Ru3Ag2Co2 (C2/m) by GGA-PBEsol => average Ag-site bond length (12 nearest neighbors) 2.736 Å
Mo2S5SnTe (P3m1, no. 156) by PBEsol+DMFT => largest screened d-shell local moment in the paramagnetic phase 0.087 Bohr magnetons, maximum equal-time d-shell moment 1.767 Bohr magnetons, quasiparticle mass renormalisation 1.101
Fe5Mn2Pt (Imm2, no. 44) by GGA-PBEsol (remark: not the ground state) => density of states N(E) averaged over approximately EF ± 0.2 eV 1.199 states/eV per atom, spin polarization near EF 3.90 %, maximum local spin moment 1.521 Bohr magnetons
IrCo2RuSi4 (Pmmm), at 10 GPa by r²SCAN => cell length a 3.216 Å, b lattice parameter 3.753 Å, cell length c 7.516 Å, D_calc 9.580 g/cm^3, nearest-neighbor distance averaged over all atoms 2.459 Å, distance from silicon to the closest atom in its first coordination shell 2.453 Å
Ta4W5 (I4/mmm, no. 139) by HSE => V/N 16.7 Å³ per atom
ordered Hf1.5Zr0.5SiTe (P3m1, no. 156) by MACE-MPA-0 (machine-learned potential) => wavenumber of the lowest-lying optical phonon at the Brillouin zone centre (negative if imaginary) 70.94 cm^-1
Cs2TiClBr5 (I4mm) by vdW-DF3-opt1 (remark: doubtful) => CBM effective mass 2.07 m_e
N (P2_1, no. 4), at 4 GPa by r2SCAN+D3(BJ) => cell length a 3.110 Å, b lattice parameter 5.950 Å, cell length c 3.437 Å, D_calc 1.637 g/cm^3 [experiment: N2 (solid, Pa-3) at ambient pressure: density = 1.03 g/cm³ (corrected to 0 K)]
C2H4N2O2 (P2_1/c, no. 14), at 6 GPa by PET-OMAD-S+D3(BJ) (machine-learned potential) => V/N 7.0 Å³ per atom [experiment: C2H4N2O2 (P21/c) at ambient pressure: volume = 8.97 Å³/atom (100 K, diffraction)]
CuIn3NiPdY3 (P-6, no. 174) by r²SCAN => compression modulus 90 GPa
In2Al2NAs3 (P3m1) by r²SCAN => reflectivity at 589 nm 29.05 %, RI at 589 nm 3.303, k (589 nm) 0.328, RI at 193 nm 1.536, k (193 nm) 2.544
AlLaPbS4 (P2_1/m, no. 11) by TM => calculated bandgap 2.15 eV